Calculated properties

formula, space group, system, theory, remark, result, measured
PbCdTe2 (lead cadmium telluride), "P-6m2, hexagonal", at 1.5 gigapascals, rev-vdW-DF2, -, volume per atom 38.9 Å³ per atom, -
NaMoC3 (sodium molybdenum carbide), "Pm-3m, cubic", -, DFT (PBEsol), -, density of states within about 0.2 eV of the Fermi energy 0.660 states/eV per atom, -
HfSSe, "R3m, rhombohedral", -, r²SCAN+D3(BJ)-ATM, -, theoretical bandgap 0.63 eV, -
CsBa2AsBr2, "P-6m2, hexagonal", (0001) plane strained biaxially by +0.75%, DFT (PBE), without LO-TO splitting, maximum zone-center phonon frequency (no LO-TO splitting) 149 cm⁻¹, -
K2MnNiF7 (potassium manganese nickel fluoride), "Imma, orthorhombic", -, DFT (r2SCAN), -, maximum atom-resolved spin moment 3.730 μ_B, -
In4AlP2Sb3, "Imm2, orthorhombic", (001) plane strained biaxially by +1%, DFT (r2SCAN), -, volume per atom 30.2 Å³ per atom, -
intermetallic Ti3CuAl2, "P2/m, monoclinic", (001) plane strained biaxially by +2%, MACE-MPA-0 (machine-learned potential), -, total energy per atom referenced to zero strain 9.490 meV atom⁻¹; mean biaxial stress (tension positive) 4.709 GPa, -
intermetallic TiMoCu2, "P4mm, tetragonal", -, DFT (PBE), -, density of states within about 0.2 eV of the Fermi energy 1.034 states/eV per atom; ⟨vF⟩ 2.163 10⁵ m/s, -
CdZnSn2O6 (cadmium zinc tin oxide), "R3, rhombohedral", -, PBE0@PBE, -, theoretical smallest direct gap 3.896 eV, -
intermetallic Fe7Co, "Im-3m, cubic", (001) plane strained biaxially by -2%, DFT (r2SCAN), -, volume per atom 11.4 Å³ per atom, -
Pt3Ni3GeSi2, "I-4m2, tetragonal", "(001) biaxial strain, ε∥ = +1.5%, ε⊥ = 0", PET-OMat-S (machine-learned potential), -, total energy per atom referenced to zero strain 7.488 meV atom⁻¹; mean biaxial stress (tension positive) 5.218 GPa, -
HfTiZr2O8 (hafnium titanium zirconium oxide), "I-42m, tetragonal", uniaxial [001] strain of +1.5%, DFT (PBE), -, conduction-band effective mass 2.99 m₀, -
Sn2ZrTiO6 (tin zirconium titanium oxide), "Pmm2, orthorhombic", -, DFT-LDA, -, frequency of the lowest Γ-point optical mode (negative values denote imaginary frequencies) -68.79 cm⁻¹, -
2H-GeC, -, -, DFT (PBE), -, ΔE (vs. Cm phase) -341.4 meV atom⁻¹, -
Pb2CuTeO6, "I4/m, tetragonal", "(001) biaxial strain, ε∥ = +2%, ε⊥ = 0", DFT (r2SCAN), -, maximum atom-resolved spin moment 0.682 μ_B; total energy per atom referenced to zero strain 10.52 meV atom⁻¹; mean biaxial stress (tension positive) 6.207 GPa, -
Ge3Sb2Se3Te3, "C2/m, monoclinic", (001) plane strained biaxially by +1.6%, DFT-LDA, -, density of states within about 0.4 eV of the Fermi energy 0.304 states/eV per atom; total energy per atom referenced to zero strain 4.563 meV atom⁻¹; mean biaxial stress (tension positive) 1.672 GPa, -
GeBiSb3Te7, P3m1, -, rev-vdW-DF2, -, theoretical bandgap 0.17 eV, -
WMoS2Se2, "P-6m2, hexagonal", -, DFT-LDA, doubtful: it includes the strain energy of another functional's geometry, ΔHf -0.87 eV/atom, -
Zr2Ge2PCl, P4mm, -, PET-MAD-S 1.6 (machine-learned potential), -, volume per atom 18.4 Å³ per atom, -
HfTaGe2, P4/mmm, -, MACE-MPA-0 (machine-learned potential), without LO-TO splitting, maximum zone-center phonon frequency (no LO-TO splitting) 203 cm⁻¹, -
Sn4C3Ge, "P3m1, trigonal", (11-20) plane strained biaxially by -1.5%, PET-MAD-S 1.6 (machine-learned potential), -, volume per atom 18.2 Å³ per atom, -
ZnO (zinc oxide), -, freestanding sheet, hybrid DFT (HSE06), -, electron affinity χ 2.82 eV, -
LiBiTi2O6 (lithium bismuth titanium oxide), "R3, rhombohedral", (0001) plane strained biaxially by +3%, PET-OMAD-S (machine-learned potential), -, volume per atom 11.8 Å³ per atom, -
Zr2CN, "P4/mmm, tetragonal", -, DFT-LDA, -, density of states within about 0.2 eV of the Fermi energy 0.251 states/eV per atom; ⟨vF⟩ 7.945 10⁵ m/s; GH 192.4 GPa; Hill Young's modulus EH 465.2 GPa; C11 512.4 GPa; C12 174.4 GPa, -
cubic perovskite RbMnF3, "Pm-3m, cubic", +3% axial strain along [110] at fixed cross-section, DFT (r2SCAN), -, theoretical bandgap 3.68 eV, -
LuFeAl2O6, R32, -, DFT (r2SCAN), not the ground state; doubtful: it includes the strain energy of another functional's geometry, ΔHf -2.99 eV/atom, -
zincblende CuCl, "F-43m, cubic", uniaxial [001] strain of -1%, DFT (PBEsol), -, volume per atom 18.5 Å³ per atom, unstrained CuCl (F-43m): volume 19.90 Å³/atom (diffraction)
V4AlC3 MAX phase, P63/mmc, -, DFT (PBE), -, mass per unit volume 5.232 g/cm^3; avg. NN distance rNN 2.127 Å; length of lattice vector a 2.927 Å; length of lattice vector c 22.82 Å; Al-site bond length averaged over the 12 nearest neighbours 2.841 Å, "density 5.16 g/cm³ (theoretical density from lattice parameters), a = 2.93, c = 22.74 Å"
WMoSe2Te2, "P-6m2, hexagonal", -, hybrid DFT (HSE06), -, theoretical bandgap 1.08 eV, -
In3Ge2 (indium germanide), "R-3m, rhombohedral", -, LDA (VWN), -, theoretical bandgap 0.00 eV, -
Al5InN6 (aluminum indium nitride), "P31m, trigonal", (0001) plane strained biaxially by +3%, GW (G0W0@PBE), -, theoretical bandgap 3.67 eV, -
Hf2CSi, "Pmmn, orthorhombic", -, DFT (r2SCAN), -, mass per unit volume 10.55 g/cm^3; length of lattice vector a 3.254 Å; lattice constant b 5.110 Å; length of lattice vector c 7.519 Å; mean distance between the Hf site and its first-shell neighbors 2.445 Å, -